Calculated properties

formula  space group  system  method  remark  result  experimental value
Tl4F3Br  Pmmm  -  PBEsol0  -  calculated smallest valence-to-conduction band gap at the same k-point 3.189 eV  -
Ni3Pt4Ir2Fe3  P2/m  -  HSE06  -  mean density of states in a window of roughly ±0.4 eV centred on E_F 0.287 states/eV per atom; spin polarization near the Fermi level -16.63 %; highest spin magnetic moment among all atomic sites 3.662 μ_B  -
PbCs2Te2  Ibam  -  HSE06  doubtful  hole effective mass m_h* harmonically averaged over directions 5.162 mₑ  -
AlAuSc2  P4/mmm  -  PET-MAD-S 1.6 (machine-learned potential)  -  lowest zone-centre optic mode frequency (negative when imaginary) 93.44 cm^-1  -
FeBi2TiO6  R-3  -  r2SCAN  -  unit cell dimension a 5.734 Å; c 13.12 Å; ρ_calc 8.238 g/cc; ⟨d_NN⟩ 2.071 Å  -
Sn2Co  I4/mcm  -  BEEF-vdW  doubtful: it includes the strain energy of another functional's geometry  ΔH_f 0.0 eV atom⁻¹  -
In3N2Sb  P31m  [0001] axis strained uniaxially by +1%  r2SCAN  -  unit cell dimension a 6.731 Å; c 6.440 Å; ρ_calc 6.494 g/cc; ⟨d_NN⟩ 2.291 Å; d_min(N–first shell) 2.145 Å; largest N–ligand distance in the first coordination shell 2.336 Å  -
Al9Ag2Cu4  C2/m  -  PET-MAD-S 1.6 (machine-learned potential)  without LO-TO splitting  highest optical phonon frequency at Γ 339 cm^-1  -
C6H8N3O5Re  P-1  at a pressure of 6 GPa  DD-r2SCANH  -  calculated band gap 5.2 eV  -
B1 YN  -  uniaxial [001] strain of +1.5%, laterally clamped  DD-RSH-CAM  -  calculated band gap 1.1 eV  unstrained YN (Fm-3m): band gap = 1.5 eV
TiLa2CaO6  R-3  -  r2SCAN  -  average volume per atom 14 A^3/atom  -
ZrBi2Ag2O4Se2  I4/mmm  -0.75% (001) biaxial strain  PET-OMAD-S (machine-learned potential)  -  average volume per atom 16 A^3/atom  -
Nb  -  applied [110]–[001] shear of +1.8%  r2SCAN  -  mean density of states in a window of roughly ±0.2 eV centred on E_F 1.480 states/eV per atom; average Fermi velocity 5.756 10⁵ m/s  -
TiHf3Ca4O11  Pm  -  PBEsol  -  mean density of states in a window of roughly ±0.4 eV centred on E_F 0.229 states/eV per atom  -
Mo3W2V2  C2/m  -  MS-B86bl  -  mean density of states in a window of roughly ±0.2 eV centred on E_F 0.502 states/eV per atom  -
In2Ba2O5  Ima2  -  r2SCAN  -  calculated smallest valence-to-conduction band gap at the same k-point 1.395 eV  optical gap = 2.94 eV (at an unstated temperature, by diffuse reflectance spectroscopy, on a polycrystal)
CdSe2  Fm-3m  -  HSE06  -  calculated band gap 0.0 eV  -
ordered CuIn2.5Ga0.5P2S2  I-42m  -  HSE06  -  ΔH_f -0.5 eV atom⁻¹  -
RbSbF4  C2  at the lattice parameters of CsSbF4  mTASK  doubtful  electron effective mass 1.69 mₑ  -
Sr2Ba2NaB3N6  Fmmm  -  AM05  -  hole effective mass m_h* harmonically averaged over directions 0.781 mₑ  -
Sn3In4  R-3m  -  r2SCAN  -  ΔH_f 0.1 eV atom⁻¹  -
Hg2PbMgTe4  I-42m  -  B3LYP  -  calculated smallest valence-to-conduction band gap at the same k-point 1.801 eV  -
ordered Zn1.5Cd0.5GaNO2  P1  [100] axis strained uniaxially by -1.5%  HSE06  -  calculated band gap 2.2 eV  -
delta-WN  P-6m2  +4.5% uniaxial strain along [0001]  PBEsol  -  mean density of states in a window of roughly ±0.2 eV centred on E_F 0.536 states/eV per atom; average Fermi velocity 7.064 10⁵ m/s; strain energy 32.27 meV atom⁻¹; uniaxial stress (+ tensile, − compressive) 23.87 GPa  -